| Crystal | Space group | Functional | Result | experiment |
|---|---|---|---|---|
| SnInLiO4 | Imma | Boltzmann equation in r²SCAN | Wigner coherence term as a fraction of the total lattice thermal conductivity at 300 K (r2SCAN, Boltzmann transport) 3.94 %; κ_L,max/κ_L,min at 300 K (r2SCAN, BTE) 1.41; smallest eigenvalue of the κ_L tensor at 300 K (r2SCAN-BTE) 7.67 W/m-K; mean relative spectral width of the phonon modes at 300 K from Boltzmann transport theory at the r²SCAN level 2.57 %; orientationally averaged κ_lat at 300 K from r2SCAN 9.1 W/m-K | - |
| ilmenite-type MgGeO3 | R-3 | Boltzmann equation in r²SCAN+rVV10 | Wigner coherence term as a fraction of the total lattice thermal conductivity at 300 K (r2SCAN, Boltzmann transport) 1.97 %; κ_L,max/κ_L,min at 300 K (r2SCAN, BTE) 1.24; smallest eigenvalue of the κ_L tensor at 300 K (r2SCAN-BTE) 15.64 W/m-K; mean relative spectral width of the phonon modes at 300 K from Boltzmann transport theory at the r²SCAN level 1.10 %; mean κ_lat at T = 300 K obtained by solving the phonon Boltzmann equation with r2SCAN force constants 18.14 W/m-K; average κ_lat (r2SCAN+vdW, 300 K, grain size 20 nm) 5.84 W/m-K | - |
| Na6OTe2 | P-3m1 | Boltzmann equation in r²SCAN | Wigner coherence term as a fraction of the total lattice thermal conductivity at 300 K (r2SCAN, Boltzmann transport) 20.77 %; κ_L,max/κ_L,min at 300 K (r2SCAN, BTE) 1.27; smallest eigenvalue of the κ_L tensor at 300 K (r2SCAN-BTE) 0.93 W/m-K; mean relative spectral width of the phonon modes at 300 K from Boltzmann transport theory at the r²SCAN level 6.41 %; mean κ_lat at T = 300 K obtained by solving the phonon Boltzmann equation with r2SCAN force constants 1.01 W/m-K; average lattice thermal conductivity at 300 K for a grain size of 20 nm (r2SCAN) 0.743 W/m-K | - |
| cooperite (PtS) | - | Boltzmann equation in r²SCAN | Wigner coherence term as a fraction of the total lattice thermal conductivity at 300 K (r2SCAN, Boltzmann transport) 0.09 %; κ_L,max/κ_L,min at 300 K (r2SCAN, BTE) 1.03; smallest eigenvalue of the κ_L tensor at 300 K (r2SCAN-BTE) 73.60 W/m-K; r2SCAN average phonon linewidth-to-frequency ratio at 300 K 0.2 %; mean κ_lat at T = 300 K obtained by solving the phonon Boltzmann equation with r2SCAN force constants 75.15 W/m-K | - |
| Y2Sr2O5 | Pbam | Boltzmann equation in r²SCAN | Wigner coherence term as a fraction of the total lattice thermal conductivity at 300 K (r2SCAN, Boltzmann transport) 17.32 %; κ_L,max/κ_L,min at 300 K (r2SCAN, BTE) 1.41; smallest eigenvalue of the κ_L tensor at 300 K (r2SCAN-BTE) 2.08 W/m-K; mean relative spectral width of the phonon modes at 300 K from Boltzmann transport theory at the r²SCAN level 4.19 %; orientationally averaged κ_lat at 300 K from r2SCAN 2.57 W/m-K | - |
| zinc-blende CdTe | - | Boltzmann equation in r²SCAN+rVV10 | Wigner coherence term as a fraction of the total lattice thermal conductivity at 300 K (r2SCAN, Boltzmann transport) 2.00 %; κ_L,max/κ_L,min at 300 K (r2SCAN, BTE) 1.00; smallest eigenvalue of the κ_L tensor at 300 K (r2SCAN-BTE) 5.52 W/m-K; mean relative spectral width of the phonon modes at 300 K from Boltzmann transport theory at the r²SCAN level 2.70 %; isotropically averaged lattice contribution to the thermal conductivity at 300 K (vdW-corrected r2SCAN) 5.52 W/m-K | thermal conductivity 7.5 W/(m K) (300 K) |
| BaTe3O8 | C2/c | Boltzmann equation in r²SCAN | Wigner coherence term as a fraction of the total lattice thermal conductivity at 300 K (r2SCAN, Boltzmann transport) 8.54 %; κ_L,max/κ_L,min at 300 K (r2SCAN, BTE) 2.36; smallest eigenvalue of the κ_L tensor at 300 K (r2SCAN-BTE) 2.11 W/m-K; mean relative spectral width of the phonon modes at 300 K from Boltzmann transport theory at the r²SCAN level 1.70 %; orientationally averaged κ_lat at 300 K from r2SCAN 3.27 W/m-K | - |
| HfSnO4 | Cmmm | Boltzmann equation in r²SCAN | Wigner coherence term as a fraction of the total lattice thermal conductivity at 300 K (r2SCAN, Boltzmann transport) 1.01 %; κ_L,max/κ_L,min at 300 K (r2SCAN, BTE) 1.84; smallest eigenvalue of the κ_L tensor at 300 K (r2SCAN-BTE) 25.41 W/m-K; mean relative spectral width of the phonon modes at 300 K from Boltzmann transport theory at the r²SCAN level 1.04 %; mean κ_lat at T = 300 K obtained by solving the phonon Boltzmann equation with r2SCAN force constants 33.13 W/m-K; average lattice thermal conductivity at 300 K for a grain size of 20 nm (r2SCAN) 9.63 W/m-K | - |
| AlZnAsS | R3m | Boltzmann equation in r²SCAN | Wigner coherence term as a fraction of the total lattice thermal conductivity at 300 K (r2SCAN, Boltzmann transport) 0.56 %; κ_L,max/κ_L,min at 300 K (r2SCAN, BTE) 1.00; smallest eigenvalue of the κ_L tensor at 300 K (r2SCAN-BTE) 17.54 W/m-K; mean relative spectral width of the phonon modes at 300 K from Boltzmann transport theory at the r²SCAN level 0.99 %; mean κ_lat at T = 300 K obtained by solving the phonon Boltzmann equation with r2SCAN force constants 17.56 W/m-K; average lattice thermal conductivity at 300 K for a grain size of 20 nm (r2SCAN) 3.82 W/m-K | - |
| GeSiTe3 | P-31m | Boltzmann equation in r²SCAN+D4 | Wigner coherence term as a fraction of the total lattice thermal conductivity at 300 K (r2SCAN, Boltzmann transport) 5.36 %; average frequency-normalised phonon broadening at 300 K from r2SCAN including dispersion interactions 2.1 % | - |
| InGeSe3 | P-31m | Boltzmann equation in r²SCAN+rVV10 | Wigner coherence term as a fraction of the total lattice thermal conductivity at 300 K (r2SCAN, Boltzmann transport) 3.65 %; κ_L,max/κ_L,min at 300 K (r2SCAN, BTE) 3.55; smallest eigenvalue of the κ_L tensor at 300 K (r2SCAN-BTE) 1.29 W/m-K; mean relative spectral width of the phonon modes at 300 K from Boltzmann transport theory at the r²SCAN level 1.89 %; isotropically averaged lattice contribution to the thermal conductivity at 300 K (vdW-corrected r2SCAN) 3.47 W/m-K | - |
| InZnAsTe | R3m | Boltzmann equation in r²SCAN+rVV10 | Wigner coherence term as a fraction of the total lattice thermal conductivity at 300 K (r2SCAN, Boltzmann transport) 1.00 %; maximum-to-minimum directional phonon thermal conductivity ratio at 300 K from vdW-corrected r²SCAN 1.24; smallest principal value of the lattice thermal conductivity tensor at 300 K from r²SCAN with van der Waals interactions 10.56 W/m-K; average frequency-normalised phonon broadening at 300 K from r2SCAN including dispersion interactions 1.6 %; mean κ_lat at T = 300 K obtained by solving the phonon Boltzmann equation with r2SCAN force constants 12.28 W/m-K | - |
| ordered Mg0.5Cd0.5Se | P-4m2 | Boltzmann equation in r²SCAN+rVV10 | Wigner coherence term as a fraction of the total lattice thermal conductivity at 300 K (r2SCAN, Boltzmann transport) 0.95 %; κ_L,max/κ_L,min at 300 K (r2SCAN, BTE) 1.20; smallest eigenvalue of the κ_L tensor at 300 K (r2SCAN-BTE) 6.00 W/m-K; mean relative spectral width of the phonon modes at 300 K from Boltzmann transport theory at the r²SCAN level 1.24 %; isotropically averaged lattice contribution to the thermal conductivity at 300 K (vdW-corrected r2SCAN) 6.81 W/m-K | - |
| YbMg2Bi2 | P-3m1 | Boltzmann equation in r²SCAN | Wigner coherence term as a fraction of the total lattice thermal conductivity at 300 K (r2SCAN, Boltzmann transport) 1.38 %; r2SCAN average phonon linewidth-to-frequency ratio at 300 K 1.0 % | - |
| K3BP2 | C2/c | Boltzmann equation in r²SCAN | Wigner coherence term as a fraction of the total lattice thermal conductivity at 300 K (r2SCAN, Boltzmann transport) 27.26 %; κ_L,max/κ_L,min at 300 K (r2SCAN, BTE) 1.60; smallest eigenvalue of the κ_L tensor at 300 K (r2SCAN-BTE) 0.74 W/m-K; mean relative spectral width of the phonon modes at 300 K from Boltzmann transport theory at the r²SCAN level 5.57 %; orientationally averaged κ_lat at 300 K from r2SCAN 0.947 W/m-K | - |
| Ga2CuAsSe2 | I-4m2 | Boltzmann equation in r²SCAN | Wigner coherence term as a fraction of the total lattice thermal conductivity at 300 K (r2SCAN, Boltzmann transport) 1.12 %; maximum-to-minimum directional phonon thermal conductivity ratio at 300 K from the r²SCAN functional 1.49; lowest directional κ_L at 300 K (r2SCAN) 7.19 W/m-K; r2SCAN average phonon linewidth-to-frequency ratio at 300 K 1.5 %; mean κ_lat at T = 300 K obtained by solving the phonon Boltzmann equation with r2SCAN force constants 9.54 W/m-K | - |
| Ca4GeO6 | R-3c | Boltzmann equation in r²SCAN | Wigner coherence term as a fraction of the total lattice thermal conductivity at 300 K (r2SCAN, Boltzmann transport) 12.37 %; κ_L,max/κ_L,min at 300 K (r2SCAN, BTE) 1.47; smallest eigenvalue of the κ_L tensor at 300 K (r2SCAN-BTE) 4.65 W/m-K; mean relative spectral width of the phonon modes at 300 K from Boltzmann transport theory at the r²SCAN level 2.03 %; orientationally averaged κ_lat at 300 K from r2SCAN 5.39 W/m-K | - |
| Mn2BaO4 | P21/m | Boltzmann equation in r²SCAN | Wigner coherence term as a fraction of the total lattice thermal conductivity at 300 K (r2SCAN, Boltzmann transport) 9.17 %; mean relative spectral width of the phonon modes at 300 K from Boltzmann transport theory at the r²SCAN level 3.27 % | - |
| Sc2Ba3O6 | I4/mmm | Boltzmann equation in r²SCAN | Wigner coherence term as a fraction of the total lattice thermal conductivity at 300 K (r2SCAN, Boltzmann transport) 8.26 %; κ_L,max/κ_L,min at 300 K (r2SCAN, BTE) 1.55; smallest eigenvalue of the κ_L tensor at 300 K (r2SCAN-BTE) 3.24 W/m-K; mean relative spectral width of the phonon modes at 300 K from Boltzmann transport theory at the r²SCAN level 2.63 %; mean κ_lat at T = 300 K obtained by solving the phonon Boltzmann equation with r2SCAN force constants 4.43 W/m-K; average lattice thermal conductivity at 300 K for a grain size of 20 nm (r2SCAN) 2.45 W/m-K | - |
| HfBaS3 | Pnma | Boltzmann equation in r²SCAN+rVV10 | Wigner coherence term as a fraction of the total lattice thermal conductivity at 300 K (r2SCAN, Boltzmann transport) 17.16 %; κ_L,max/κ_L,min at 300 K (r2SCAN, BTE) 1.14; smallest eigenvalue of the κ_L tensor at 300 K (r2SCAN-BTE) 1.72 W/m-K; mean relative spectral width of the phonon modes at 300 K from Boltzmann transport theory at the r²SCAN level 3.66 %; isotropically averaged lattice contribution to the thermal conductivity at 300 K (vdW-corrected r2SCAN) 1.9 W/m-K | - |
| diaspore-type GaO2H | - | Boltzmann equation in r²SCAN | Wigner coherence term as a fraction of the total lattice thermal conductivity at 300 K (r2SCAN, Boltzmann transport) 3.00 %; κ_L,max/κ_L,min at 300 K (r2SCAN, BTE) 2.02; smallest eigenvalue of the κ_L tensor at 300 K (r2SCAN-BTE) 8.69 W/m-K; mean relative spectral width of the phonon modes at 300 K from Boltzmann transport theory at the r²SCAN level 1.80 %; orientationally averaged κ_lat at 300 K from r2SCAN 12.0 W/m-K | - |
| Ba4SiAs4 | P-43n | Boltzmann equation in r²SCAN+rVV10 | Wigner coherence term as a fraction of the total lattice thermal conductivity at 300 K (r2SCAN, Boltzmann transport) 21.06 %; κ_L,max/κ_L,min at 300 K (r2SCAN, BTE) 1.00; smallest eigenvalue of the κ_L tensor at 300 K (r2SCAN-BTE) 1.44 W/m-K; mean relative spectral width of the phonon modes at 300 K from Boltzmann transport theory at the r²SCAN level 1.97 %; isotropically averaged lattice contribution to the thermal conductivity at 300 K (vdW-corrected r2SCAN) 1.44 W/m-K | - |
| CdZn4Se4S | Imm2 | Boltzmann equation in r²SCAN | Wigner coherence term as a fraction of the total lattice thermal conductivity at 300 K (r2SCAN, Boltzmann transport) 1.92 %; κ_L,max/κ_L,min at 300 K (r2SCAN, BTE) 1.34; smallest eigenvalue of the κ_L tensor at 300 K (r2SCAN-BTE) 8.23 W/m-K; mean relative spectral width of the phonon modes at 300 K from Boltzmann transport theory at the r²SCAN level 1.17 %; orientationally averaged κ_lat at 300 K from r2SCAN 9.54 W/m-K | - |
| Cr4SiS8 | F-43m | Boltzmann equation in r²SCAN | Wigner coherence term as a fraction of the total lattice thermal conductivity at 300 K (r2SCAN, Boltzmann transport) 1.03 %; mean relative spectral width of the phonon modes at 300 K from Boltzmann transport theory at the r²SCAN level 0.71 % | - |
| Ga2Zn3Se6 | R3 | Boltzmann equation in r²SCAN | Wigner coherence term as a fraction of the total lattice thermal conductivity at 300 K (r2SCAN, Boltzmann transport) 1.72 %; κ_L,max/κ_L,min at 300 K (r2SCAN, BTE) 1.18; smallest eigenvalue of the κ_L tensor at 300 K (r2SCAN-BTE) 5.74 W/m-K; mean relative spectral width of the phonon modes at 300 K from Boltzmann transport theory at the r²SCAN level 1.28 %; mean κ_lat at T = 300 K obtained by solving the phonon Boltzmann equation with r2SCAN force constants 6.09 W/m-K; average lattice thermal conductivity at 300 K for a grain size of 20 nm (r2SCAN) 1.31 W/m-K | - |
| Cu2HgSiTe3S | Cm | Boltzmann equation in r²SCAN | Wigner coherence term as a fraction of the total lattice thermal conductivity at 300 K (r2SCAN, Boltzmann transport) 7.01 %; κ_L,max/κ_L,min at 300 K (r2SCAN, BTE) 1.25; smallest eigenvalue of the κ_L tensor at 300 K (r2SCAN-BTE) 0.96 W/m-K; mean relative spectral width of the phonon modes at 300 K from Boltzmann transport theory at the r²SCAN level 3.98 %; mean κ_lat at T = 300 K obtained by solving the phonon Boltzmann equation with r2SCAN force constants 1.12 W/m-K | - |
| SmZnAsO | P4/nmm | Boltzmann equation in r²SCAN | Wigner coherence term as a fraction of the total lattice thermal conductivity at 300 K (r2SCAN, Boltzmann transport) 2.00 %; κ_L,max/κ_L,min at 300 K (r2SCAN, BTE) 2.66; smallest eigenvalue of the κ_L tensor at 300 K (r2SCAN-BTE) 2.90 W/m-K; mean relative spectral width of the phonon modes at 300 K from Boltzmann transport theory at the r²SCAN level 1.90 %; mean κ_lat at T = 300 K obtained by solving the phonon Boltzmann equation with r2SCAN force constants 6.12 W/m-K; average lattice thermal conductivity at 300 K for a grain size of 20 nm (r2SCAN) 2.91 W/m-K | - |
| BaSi6N8 | Imm2 | Boltzmann equation in r²SCAN | Wigner coherence term as a fraction of the total lattice thermal conductivity at 300 K (r2SCAN, Boltzmann transport) 1.38 %; mean relative spectral width of the phonon modes at 300 K from Boltzmann transport theory at the r²SCAN level 0.50 %; orientationally averaged κ_lat at 300 K from r2SCAN 22.2 W/m-K | - |
| ordered Mg0.25Cd0.5Zn0.25Te | I-4 | Boltzmann equation in r²SCAN+rVV10 | Wigner coherence term as a fraction of the total lattice thermal conductivity at 300 K (r2SCAN, Boltzmann transport) 1.55 %; κ_L,max/κ_L,min at 300 K (r2SCAN, BTE) 1.09; smallest eigenvalue of the κ_L tensor at 300 K (r2SCAN-BTE) 4.43 W/m-K; mean relative spectral width of the phonon modes at 300 K from Boltzmann transport theory at the r²SCAN level 1.47 %; mean κ_lat at T = 300 K obtained by solving the phonon Boltzmann equation with r2SCAN force constants 4.71 W/m-K | - |
| Sr2Sc2Sn2O | I4/mmm | Boltzmann equation in r²SCAN | Wigner coherence term as a fraction of the total lattice thermal conductivity at 300 K (r2SCAN, Boltzmann transport) 3.51 %; mean relative spectral width of the phonon modes at 300 K from Boltzmann transport theory at the r²SCAN level 3.14 % | - |
| delafossite CuAlO2 | R-3m | Boltzmann equation in r²SCAN | Wigner coherence term as a fraction of the total lattice thermal conductivity at 300 K (r2SCAN, Boltzmann transport) 0.25 %; smallest eigenvalue of the κ_L tensor at 300 K (r2SCAN-BTE) 56.08 W/m-K; mean relative spectral width of the phonon modes at 300 K from Boltzmann transport theory at the r²SCAN level 1.95 % | - |
| Lu2Si2O7 | C2/m | Boltzmann equation in r²SCAN | Wigner coherence term as a fraction of the total lattice thermal conductivity at 300 K (r2SCAN, Boltzmann transport) 2.43 %; κ_L,max/κ_L,min at 300 K (r2SCAN, BTE) 1.59; lowest directional κ_L at 300 K (r2SCAN) 7.07 W/m-K; mean relative spectral width of the phonon modes at 300 K from Boltzmann transport theory at the r²SCAN level 1.64 %; mean κ_lat at T = 300 K obtained by solving the phonon Boltzmann equation with r2SCAN force constants 9.22 W/m-K | thermal conductivity 8.7 W/(m K) (polycrystal, 295 K, steady-state thermoreflectance) |